Calculations on Nb5In11 (P4mm) with MACE-MPA-0 (machine-learned potential) yield an incompressibility of 97 GPa.
With HSE12s, we obtain for Ti<sub>4</sub>Si<sub>2</sub>CN (P-3m1, trigonal) an incompressibility of 200 GPa.
Calculations on Y<sub>4</sub>Li<sub>2</sub>InGa (R-3m, rhombohedral) with PET-OMat-S (machine-learned potential) yield an incompressibility of 48 GPa.
With MACE-MPA-0 (machine-learned potential), we obtain for ScAl<sub>2</sub>CNO (R-3m, rhombohedral) an incompressibility of 184 GPa.
With DFT (PBEsol), we obtain for Ga<sub>2</sub>Al<sub>2</sub>AsSb<sub>3</sub> (C2, monoclinic) an incompressibility of 57 GPa.
Calculations on TiZrSnSe6 (P312) with rev-vdW-DF2 yield an incompressibility of 33 GPa.
Calculations on RbLi2BiCl6 (R-3) with SevenNet-l3i5 (machine-learned potential) yield an incompressibility of 14 GPa.
With MACE-MPA-0 (machine-learned potential), we obtain for WIr<sub>2</sub>Co (Amm2, orthorhombic) an incompressibility of 360 GPa.
Calculations on CaScS<sub>2</sub> (R-3m, rhombohedral) with DFT (PBEsol) yield an incompressibility of 84 GPa.
Calculations on LiAg<sub>4</sub> (Immm, orthorhombic) with SevenNet-l3i5 (machine-learned potential) yield an incompressibility of 72 GPa.
Calculations on Mn6GaGe (P-6m2) with DFT (r2SCAN) yield an incompressibility of 56 GPa.
Calculations on HfRh<sub>5</sub>Ni<sub>2</sub> (I4/mmm, tetragonal) with PET-OMat-S (machine-learned potential) yield an incompressibility of 211 GPa.
Calculations on Sr<sub>2</sub>MgH<sub>6</sub> (P-3m1, trigonal) with SevenNet-0 (machine-learned potential) yield an incompressibility of 40 GPa.
Calculations on Cu<sub>2</sub>PbSeS<sub>2</sub> (Cc, monoclinic) (with the lattice vectors of Cu<sub>2</sub>GeSeS<sub>2</sub>) with DFT (r2SCAN) yield an incompressibility of 112 GPa.
With SevenNet-l3i5 (machine-learned potential), we obtain for Sc3RuRh2Ga3 (P-62m) an incompressibility of 134 GPa.
Calculations on Hf<sub>3</sub>Ta<sub>5</sub>N<sub>8</sub> (Amm2, orthorhombic) with DFT (r2SCAN) yield an incompressibility of 323 GPa.
Calculations on MgSnSi<sub>2</sub>O<sub>7</sub> (C2, monoclinic) with SevenNet-0 (machine-learned potential) yield an incompressibility of 142 GPa.
With MACE-MPA-0 (machine-learned potential), we obtain for CuBiO<sub>2</sub> (P6<sub>3</sub>/mmc, hexagonal) an incompressibility of 84 GPa.
With SevenNet-l3i5 (machine-learned potential), we obtain for PbCd<sub>2</sub>SnSe<sub>4</sub> (Pmmm, orthorhombic) an incompressibility of 53 GPa.
Calculations on Rb2PbSb2 (Ibam) with DFT (r2SCAN) yield an incompressibility of 14 GPa.
With MACE-MPA-0 (machine-learned potential), we obtain for Cs<sub>2</sub>TlCrF<sub>6</sub> (Fm-3m, cubic) an incompressibility of 28 GPa.
With DFT (r2SCAN), we obtain for Ba<sub>2</sub>Pd<sub>2</sub>Ag (C2/c, monoclinic) (with the lattice vectors of Sr<sub>2</sub>Pd<sub>2</sub>Ag) an incompressibility of 71 GPa.
Calculations on BaSrSTe (R3m, rhombohedral) with DFT-LDA yield an incompressibility of 45 GPa.
Calculations on TaPtNi<sub>2</sub> (P4/mmm, tetragonal) with DFT (r2SCAN) yield an incompressibility of 254 GPa.
Calculations on YTi<sub>3</sub>N<sub>4</sub> (P6<sub>3</sub>/mmc, hexagonal) with GFN1-xTB (tight binding) yield an incompressibility of 161 GPa.
With rev-vdW-DF2, we obtain for rock salt InN (with the lattice vectors of HfN) an incompressibility of 299 GPa. In the lab, unstrained InN (Fm-3m) shows a bulk modulus of 170 GPa.
With PET-OMAD-S (machine-learned potential), we obtain for YGaN<sub>2</sub> (P3m1, trigonal) (with the lattice vectors of InGaN<sub>2</sub>) an incompressibility of 179 GPa.
Calculations on Pt<sub>2</sub>Ga (P6<sub>3</sub>/mmc, hexagonal) with PET-OMat-S (machine-learned potential) yield an incompressibility of 195 GPa.
With DFT (r2SCAN), we obtain for AuAg<sub>2</sub>Sn<sub>4</sub> (C2/m, monoclinic) an incompressibility of 69 GPa.
With DFT (PBEsol), we obtain for MgCd<sub>3</sub>Zn<sub>2</sub>S<sub>6</sub> (P3m1, trigonal) an incompressibility of 65 GPa.
With rVV10, we obtain for C6H12AgN2O8 (#2) an incompressibility of 19 GPa.
Calculations on TiCo<sub>8</sub> (I4/mmm, tetragonal) with PET-OMat-S (machine-learned potential) yield an incompressibility of 179 GPa.